Calculated properties

compound & space group & system & theory & remark & volume [Å3/atom] & experiment \\
\hline
TiPd$_2$Ag$_4$ & No. 12 & - & PET-OMat-S (machine-learned potential) & - & 17 & - \\
Hg2Pt2Ga & Immm & - & PET-OMat-S (machine-learned potential) & - & 19 & - \\
C$_7$H$_8$N$_4$S & No. 4 & under 1 GPa pressure & rVV10 & - & 9 & C7H8N4S (P21) at ambient pressure: volume 10.49 Å³/atom (296 K, diffraction) \\
SiO2 & Ia-3d & - & non-SCC DFTB (tight binding) & - & 16 & SiO2 (P3221): volume 12.54 Å³/atom (diffraction) \\
CsRbNbCl$_4$Br$_2$ & No. 119 & - & r²SCAN & - & 31 & - \\
InAl$_{11}$O$_{17}$ & No. 194 & - & r²SCAN & - & 11 & - \\
Rb$_5$RhSO$_2$ & No. 123 & - & SevenNet-l3i5+D3(BJ) (machine-learned potential) & - & 31 & - \\
InAl$_6$P$_7$ & No. 160 & +2% [11$\bar{2}$0] uniaxial strain & HSE06 & - & 21 & - \\
NaLiTa$_2$S$_4$ & No. 164 & - & r²SCAN & - & 17 & - \\
Co$_3$PtNi$_2$ & No. 10 & - & HSE06 & doubtful: the cell isn't fully relaxed & 13 & - \\
IrMn$_2$Al$_3$ & No. 123 & - & r²SCAN & doubtful: it relaxed to a cell whose proportions differ from the given one's by over 8% & 14 & - \\
UPtGa & P-62m & - & SevenNet-l3i5 (machine-learned potential) & - & 20 & - \\
TaRh$_2$B$_4$ & No. 71 & - & AM05 & - & 9 & - \\
K$_2$HfHF$_5$ & No. 38 & under 8 GPa pressure & HSE06 & - & 12 & - \\
chalcopyrite MgGeP$_2$ & - & +1% (001) biaxial strain & PBEsol & - & 22 & - \\
Pt7Mn4 & P-1 & - & PBEsol & not the ground state & 14 & - \\
Nb$_6$MoCo$_5$ & No. 71 & - & r²SCAN & - & 15 & - \\
RuGe & P6/mmm & - & LDA & - & 16 & - \\
LiNbS$_3$ & No. 148 & - & SCAN+rVV10 & - & 19 & - \\
Cu6Si & R-3m & - & SevenNet-l3i5 (machine-learned potential) & - & 12 & - \\
Mo$_2$As$_3$ & No. 12 & -1.6% (001) biaxial strain & PET-MAD-S 1.6 (machine-learned potential) & - & 17 & - \\
SrCl$_2$ & No. 164 & - & rev-vdW-DF2 & - & 31 & SrCl2 (Fm-3m): volume 28.23 Å³/atom (diffraction) \\
VSi & No. 198 & - & PET-OMat-S (machine-learned potential) & - & 13 & - \\
TaTiCo$_3$Cu & No. 160 & - & PBEsol & - & 12 & - \\